Computed values

Measurements on CuInSe2 (I-42d) find a = 5.788, c = 11.604 Å (diffraction) and a density of 5.77 g/cm³ (chalcopyrite). We ran DFT (r2SCAN) on chalcopyrite CuInSe2 (space group No. 122) and found that its unit cell dimension a is 5.803 Å, its c is 11.67 Å, its mass per unit volume is 5.683 g/cm^3, its average distance from each atom to its closest neighbor is 2.472 Å, its d_min(In–first shell) is 2.620 Å and its longest In bond length in the first coordination shell is 2.620 Å.
In the lab, Bi4Se2S (laitakarite, R-3m) at ambient pressure shows a = 4.225, c = 39.93 Å and a density of 8.28 g/cm³. We ran r2SCAN+D3(BJ) on Bi4Se2S (space group No. 166) (at 1.5 GPa) and found that its unit cell dimension a is 4.203 Å, its c is 39.51 Å, its mass per unit volume is 8.454 g/cm^3 and its average distance from each atom to its closest neighbor is 2.914 Å.